First-principles data

Within DFT (PBEsol), Sc₄CoAg₃ in P4/mmm (ε_[001] = +2.4%, uniaxial) is found to have a mean lateral strain ε_lat of -1.029 %. Within HSE06 hybrid DFT, Mg₂GdAg in I4/mmm is found to have a B_0 of 47 GPa. Within GLLB-SC, NaNbWO6 in P-421m (+1% biaxial strain in the (001) plane) is found to have a theoretical band-gap energy of 4.71 eV. Within r2SCAN meta-GGA, Y₃Sc₂In₂N₇ in I4/mmm is found to have a hole conductivity effective mass (directional harmonic mean) of 0.406 mₑ. Within HSE06 hybrid DFT, CsKCdPb in Ama2 is found to have an atomic volume of 44.8 Å3/atom. Within PET-OMat-S (machine-learned potential), L12 PtCo₃ (-0.8% (110) biaxial strain) is found to have an atomic volume of 11.4 Å3/atom. cubic silver tantalate was studied in HSE06 hybrid DFT, where its theoretical min. direct gap equals 3.685 eV, its hole conductivity effective mass (directional harmonic mean) equals 1.508 mₑ, its Voigt–Reuss–Hill shear modulus equals 105.8 GPa, its Young's modulus E in the Hill approximation equals 275.0 GPa, its C11 equals 468.7 GPa and its C12 equals 107.8 GPa. Within DFT (PBEsol), KGdTe₂ in R3̄m (ε_[11̄00] = +1%, uniaxial) (remark: doubtful: the result may have an error that comes from the set-up or the analysis) is found to have a hole conductivity effective mass (directional harmonic mean) of 0.296 mₑ. When unstrained Ga0.5In0.5As (alloy, F-43m) is measured, the band gap is 0.81 eV. Within AM05, InGaAs₂ in P3m1 (using the InGaSb₂ cell parameters) is found to have a theoretical band-gap energy of 0.00 eV. Cu₂Zn₂F₇ in C2/m (using the Ag₂Zn₂F₇ cell parameters) was studied in DFT (PBEsol), where its max. atomic spin moment m_s equals 0.402 μ_B. Within DFT (PBEsol), NaCdI₃ in R3̄ is found to have a theoretical band-gap energy of 2.30 eV. Mn₄BC in P4/mbm was studied in PET-OMat-S (machine-learned potential), where its enthalpy of formation equals -0.18 eV atom⁻¹. Cu₄Zr₂Te₅S in Cm was studied in r2SCAN meta-GGA, where its enthalpy of formation equals -0.69 eV atom⁻¹. CaPb₂S₃ in P3̄m1 was studied in HISS, where its electron band mass equals 0.26 mₑ. Experimentally, unstrained AgInTe2 (I-42d) has a volume of 33.02 Å³/atom (diffraction). AgInTe₂ (silver indium telluride) in P3m1 (-0.8% (0001) biaxial strain) was studied in MACE-MPA-0 (machine-learned potential), where its atomic volume equals 34.8 Å3/atom. Within r2SCAN meta-GGA, Pt₃Ni₂ in P1̄ (spin-unpolarized) is found to have an a-axis length of 4.621 angstrom, a b lattice parameter of 4.649 angstrom, a c-axis lattice parameter of 7.010 angstrom, a ρ of 17.30 g cm⁻³ and an average nearest-neighbour interatomic distance of 2.566 angstrom. Within HSE06 hybrid DFT, Na₂GaI₃ in C2/c is found to have a theoretical band-gap energy of 3.37 eV. Lu₃ZnN in P4/mmm was studied in DFT (PBEsol), where its atomic volume equals 18.5 Å3/atom. IrCu11 in P-62m was studied in BEEF-vdW, where its atomic volume equals 12.6 Å3/atom. Within HSE06 hybrid DFT, TiWO₅ in C2/c (remark: doubtful: it includes the strain energy of another functional's geometry) is found to have an enthalpy of formation of -2.50 eV atom⁻¹. Within PET-OMat-S (machine-learned potential), CeNiAs2 in P4/nmm is found to have an enthalpy of formation of -0.90 eV atom⁻¹. Co₄PdFe in Pmm2 was studied in DFT (PBEsol), where its Poisson's ratio (Voigt–Reuss–Hill average) equals 0.312, its isotropic aggregate V_P equals 5.990 km/s, its speed of sound (shear waves, polycrystal) equals 3.133 km/s and its elastic Debye temperature θ_D equals 463.7 K. Within mTASK, Li2VF6 in P-31m is found to have a max. atomic spin moment m_s of 1.050 μ_B. Within r²SCAN+D3(BJ), Nb₂Re₂S₅Te₃ in P3m1 is found to have a ρ of 7.375 g cm⁻³, an average nearest-neighbour interatomic distance of 2.533 angstrom, an a-axis length of 3.379 angstrom, a c-axis lattice parameter of 25.08 angstrom and a ⟨d⟩ from the Nb site to its 6 NNs of 2.480 angstrom. Within HSE06+BSE, double perovskite Ba₂MgUO₆ (+2% (111) biaxial strain) (remark: doubtful) is found to have a ground-state direct-exciton binding energy of 1.629 eV. PtCu₂Al₃ in P3̄m1 was studied in r2SCAN meta-GGA, where its enthalpy of formation equals -0.54 eV atom⁻¹. ZrCoNi in Cmcm (using the TaCoNi cell parameters) was studied in DFT (PBEsol), where its elastic Debye temperature θ_D equals 399.9 K. LiZrCu₄ in F4̄3m was studied in HSE06 hybrid DFT, where its average DOS within approximately ±0.2 eV of the Fermi level equals 0.400 states/eV per atom. Within PET-OMat-S (machine-learned potential), Hf₂MnCo₃ in P6₃/mmc (remark: not the ground state) is found to have a Voigt–Reuss–Hill shear modulus of 67.93 GPa, a Young's modulus E in the Hill approximation of 178.5 GPa, a C11 of 265.3 GPa, a C12 of 103.8 GPa, a C13 of 106.6 GPa and a C33 of 271.4 GPa. Ru₂CoNiAl₄ in P4/mmm was studied in r2SCAN meta-GGA, where its enthalpy of formation equals -0.69 eV atom⁻¹. Within MS0, C₆H₁₀Cl₄N₄Pt in P1̄ (pressurized to 2 GPa) (remark: doubtful) is found to have a hole conductivity effective mass (directional harmonic mean) of 3.984 mₑ. Within PBEsol+D3, Cs₃SbO₄ in Imm2 (remark: doubtful) is found to have a hole conductivity effective mass (directional harmonic mean) of 4.535 mₑ.